Computed values

Ir4Ga5P in Pna21 was studied in DFT-PBEsol, where its mass per unit volume equals 12.72 g/cm³, its decomposition energy (negative if stable) equals 51 meV per atom and its DOS at the Fermi level equals 0.08 per eV per atom.

Within r2SCAN+D4, AuCl in P3221, No. 154 is found to have a theoretical minimum vertical gap between the valence and conduction bands of 3.46 eV.

Ag3Au3Ta2Te8 in R3m, No. 160 (temperature: 300, bands: hse06, carriers: holes, doping: 19) was studied in AMSET without the carriers' screening of phonons (r2SCAN's bands fitted to HSE06's, with spin-orbit coupling), where its Seebeck coefficient calculated with AMSET at 300 K and a hole concentration of 10¹⁹ cm⁻³ equals 262 μV/K, its p-type PF_max (AMSET, 300 K) equals 13.3 μW/(cm K²), its AMSET best-axis power factor S²σ at optimal hole doping at 300 K equals 13.3 μW/(cm K²), its AMSET peak σS² along the most favorable axis divided by σS² along the least favorable axis at equal p-type doping and 300 K equals 1.0 and its peak p-type ZT at 300 K with an assumed lattice thermal conductivity equals 0.32.

Within hybrid DFT (HSE06), Hf3O2S4 in C2/m, No. 12 (carriers: electrons) is found to have a minimum vertical separation between the two lowest conduction bands near the CBM (HSE06, up to 5 eV) of 0.63 eV and a limited electron m*_DOS (HSE06) of 0.59 mₑ.

Within hybrid DFT (HSE06), BiO(IO3) in Pca21, No. 29 is found to have a theoretical VBM–CBM gap of 3.54 eV. Experiment gives BiO(IO3) (Pca21) a band gap of 3.0 eV (powder, UV-vis diffuse reflectance).

Li2AlBS4 in I-4, No. 82 was studied in evGW0 from r2SCAN, where its lowest direct quasiparticle bandgap at the evGW₀ level equals 5.10 eV.

Within hybrid DFT (HSE06), CdAlSbTe in R3m is found to have a theoretical minimum vertical gap between the valence and conduction bands of 1.70 eV, a mass per unit volume of 5.05 g/cm³ and a decomposition energy (negative if stable) of 21 meV per atom.

Os2B in P63/mmc was studied in DFT-PBEsol, where its B_0 equals 387 GPa.

ordered TbNi3Ga0.5Al4.5 in P6/mmm, No. 191 was studied in DFT-PBEsol, where its E_f equals -0.61 eV per atom.

Within DFT (r2SCAN), rhombohedral GeTe(0001) surface (remark: may be polar) is found to have a surface energy σ of 0.25 J/m².

Within DFT (r2SCAN), Ni2Be2Ga in I4/mmm, No. 139 is found to have a mass per unit volume of 6.87 g/cm³, a decomposition energy (negative if stable) of 87 meV per atom, a crystal binding energy relative to isolated atoms of 4.27 eV per atom and a DOS at the Fermi level of 0.39 per eV per atom.

AgGaGeSiP4 in I-4 was studied in r2SCAN+rVV10, where its E_f equals -0.20 eV per atom.

BaNbVO6 in Pmc21, No. 26 was studied in r2SCAN+rVV10, where its average volume per atom equals 13.0 Å3/atom.

The (211) surface of Zn3BeAl8O16 in P-4m2 was studied in DFT (r2SCAN) (remark: may be polar), where its surface energy σ equals 1.92 J/m².

Within DFT (r2SCAN), Zr2TiIr3BiSb2 in I-4m2 is found to have a magnetic moment per atom of 0.00 μ_B/atom.

Rh3Zn2Al in P4/mmm, No. 123 was studied in DFT (r2SCAN), where its B_0 equals 203 GPa.